Simulation summary

BaYRu4As4 (space group P4/mmm) was studied in r2SCAN, where its mean atomic volume equals 20 Å³ per atom.

monoclinic rhodium metal (space group Cm, no. 8) was studied in r2SCAN, where its mean atomic volume equals 14 Å³ per atom. As measured, Rh (Fm-3m) has a volume of 13.75 Å³/atom (diffraction).

monoclinic Mg$_{8}$Bi$_{15}$PbTe$_{32}$ (space group Cm, no. 8) was studied in r²SCAN+rVV10, where its mean atomic volume equals 32 Å³ per atom.

hexagonal IrRbO$_{3}$ (space group P6$_{3}$/mmc, no. 194) was studied in r2SCAN, where its mean atomic volume equals 17 Å³ per atom.

Within r2SCAN, rhombohedral Pt$_{6}$Nb$_{4}$Ti$_{5}$B$_{18}$ (space group R$\bar{3}$m, no. 166) is found to have a mean atomic volume of 10 Å³ per atom.

Within r2SCAN, rhombohedral Bi$_{4}$Ca$_{12}$K$_{3}$Se$_{3}$Br$_{9}$ (space group R32, no. 155) is found to have a mean atomic volume of 32 Å³ per atom.

Within r2SCAN, triclinic Zr$_{10}$ON$_{10}$ (space group P1, no. 1) is found to have a mean atomic volume of 12 Å³ per atom.

Within r2SCAN, triclinic Pt$_{2}$BaO$_{4}$ (space group P$\bar{1}$, no. 2) (spin polarization neglected) is found to have a mean atomic volume of 14 Å³ per atom.